Calculated properties

PET-OMAD-S (machine-learned potential) gives Al₁₃Os₄ (#12) (+1.2% shear strain between [001] and [010]) an energy relative to the unstrained structure of 0.539 meV per atom and a τ_shear of 0.963 GPa. PBE gives ordered CdSe₀.₄Te₀.₆ (#119) (at 4 GPa) a volume change of -8.075 %. PBEsol predicts that rutile VO₂ (#136) (+2.4% uniaxial strain along [001]) has an average volume per atom of 9.7 A^3/atom. Experiment gives unstrained VO2 (P42/mnm) a volume of 9.77 Å³/atom (diffraction). GFN1-xTB (tight binding) gives ordered W₀.₂₅Mo₀.₇₅S₂ (#8) (remark: doubtful: it relaxed to a cell whose proportions differ from the given one's by over 8%; without LO-TO splitting) a highest optical phonon frequency at Γ of 427 1/cm. PBEsol gives ordered Mg₀.₂₅Zn₀.₇₅O (#38) (-1.2% uniaxial strain along [010]) an energy relative to the unstrained structure of 0.657 meV per atom and a uniaxial stress (+ tensile, − compressive) of -1.383 GPa. r2SCAN gives Nb₂CAs MAX phase (-0.75% biaxial strain in the (0001) plane) an average volume per atom of 14.2 A^3/atom. PBE gives Ti₂V₃MoN₆ (#156) (at 5 GPa) an average volume per atom of 9.1 A^3/atom. PET-OMat-S+D3(BJ) (machine-learned potential) predicts that ordered AlSe₀.₅S₀.₅ (#160) (on the lattice of Ga2SeS) has a lowest ω_opt(Γ) (< 0 if imaginary) of 31.36 1/cm. PBE0@PBE predicts that HgMgS2 (P3m1) (+2% uniaxial strain along [0001]) has a calculated minimum vertical band gap of 2.326 eV. PBE predicts that ordered Sc₀.₅Ga₀.₅N (#166) (on the lattice of ScInN2) has a lowest ω_opt(Γ) (< 0 if imaginary) of -90.60 1/cm, an orientationally averaged electronic relative permittivity εr,∞ of 10.45 and a n_avg (long-wavelength limit, mean over directions) of 3.233. PBE predicts that VAg3 (Pm-3m) has a D(E) averaged from about 0.2 eV below to about 0.2 eV above EF of 0.687 states/eV per atom, a mean Fermi speed of 3.356 10⁵ m/s, a spin polarisation of the electronic states near the Fermi level of 38.31 % and a largest local magnetic moment (spin contribution) of 2.767 μB. Stillinger-Weber (force field) gives Zn₇S₆Se (#44) (-1.5% biaxial strain in the (001) plane) an average volume per atom of 20.1 A^3/atom.